| crystal | symmetry | case | functional | remark | result | observed |
|---|---|---|---|---|---|---|
| WS2 | - | neutral antisite S on the W sublattice in a sheet, 36 atoms/cell | HSE06 hybrid DFT | doubtful | calculated largest energy gap near the Fermi level 0.868 eV | - |
| AlNbO4 | Pbcn | Sn substituting for Al, 1 in 8 | HSE06+D3(BJ) | - | calculated largest energy gap near the Fermi level 3.322 eV; calculated energy of the lowest unoccupied state relative to the highest occupied state 0.813 eV; total magnetization of the cell 1 μ_B; maximum spin magnetic moment on a single atom 0.431 μ_B | - |
| MgSe2O5 | Pbcn | neutral Mg vacancy, 32 atoms/cell | PBE0 | - | calculated largest energy gap near the Fermi level 3.793 eV; calculated energy of the lowest unoccupied state relative to the highest occupied state 3.793 eV | - |
| MgZn4SSe4 | R3m | neutral Se vacancy (site 1 of 4), 30 atoms/cell | HSE06@PBE | - | calculated largest energy gap near the Fermi level 2.025 eV; calculated energy of the lowest unoccupied state relative to the highest occupied state 2.025 eV | - |
| ScInGa2O6 | R3 | N-on-O substitution (site 2 of 2), 16.7% N-doped | GGA-PBE | - | calculated largest energy gap near the Fermi level 1.592 eV; calculated energy of the lowest unoccupied state relative to the highest occupied state 0.302 eV | - |
| rock-salt NaF | - | neutral interstitial Na, 32 atoms/cell | GGA-PBEsol | - | calculated largest energy gap near the Fermi level 5.921 eV; calculated energy of the lowest unoccupied state relative to the highest occupied state 0.000 eV | undoped NaF (Fm-3m): band gap 11.5 eV |
| In2NP | R3m | neutral N vacancy (site 2 of 2), 32-atom cell | GGA-PBE | - | calculated largest energy gap near the Fermi level 0.232 eV; calculated energy of the lowest unoccupied state relative to the highest occupied state 0.000 eV | - |
| K2AgAs | Cmcm | - | HSE06@PBE | - | calculated largest energy gap near the Fermi level 1.796 eV; calculated energy of the lowest unoccupied state relative to the highest occupied state 1.796 eV | - |
| RbCOF3 | P21/c | - | HSEsol | - | calculated largest energy gap near the Fermi level 8.327 eV; calculated energy of the lowest unoccupied state relative to the highest occupied state 8.327 eV | - |
| Mg2ZnS3 | Immm | neutral Zn interstitial, 30-atom cell | GGA-PBE | - | calculated largest energy gap near the Fermi level 1.079 eV; calculated energy of the lowest unoccupied state relative to the highest occupied state 0.000 eV | - |
| Cu2CdO4 | I41/amd | neutral Cd vacancy, 28 atoms/cell | PBE+D3(BJ) | - | calculated largest energy gap near the Fermi level 0.204 eV; calculated energy of the lowest unoccupied state relative to the highest occupied state 0.000 eV | - |
| In3GaSe2S2 | P3m1 | neutral S vacancy (site 1 of 2), 32-atom cell | PBE+D3(BJ) | doubtful | calculated largest energy gap near the Fermi level 0.527 eV | - |
| Ge3N4 | P31c | neutral Ge vacancy (site 2 of 2), 28 atoms/cell | HSE03 | doubtful: the moment doesn't fit the electron count, so bands are partly filled on this k-mesh | calculated largest energy gap near the Fermi level 1.250 eV; calculated energy of the lowest unoccupied state relative to the highest occupied state 0.000 eV; total magnetization of the cell 3 μ_B; maximum spin magnetic moment on a single atom 0.702 μ_B | - |
| Ba2ZrTiO6 | P4mm | - | PW91 | - | calculated largest energy gap near the Fermi level 2.363 eV; calculated energy of the lowest unoccupied state relative to the highest occupied state 2.363 eV | Ba2ZrTiO6 (alloy, Pm-3m): band gap 3.3 eV (diffuse reflectance) |
| θ-Al2O3 | - | neutral O vacancy (site 1 of 3), 30 atoms/cell | HSE06@PBE | - | calculated largest energy gap near the Fermi level 4.366 eV; calculated energy of the lowest unoccupied state relative to the highest occupied state 4.366 eV | undoped Al2O3 (θ, C2/m): band gap 7.4 eV |
| CsLiH4SO5 | Cm | neutral H vacancy (site 2 of 3), 24-atom cell | r2SCAN meta-GGA | - | calculated largest energy gap near the Fermi level 4.470 eV; calculated energy of the lowest unoccupied state relative to the highest occupied state 0.487 eV | - |